Simulation summary

TM run on In4NP2Bi (P3m1) finished: V/N = 25.2 Å3/atom
PBEsol run on ferroelectric NaNO2 finished: V/N = 13.3 Å3/atom [observed: volume 13.00 Å³/atom (30 K, diffraction)]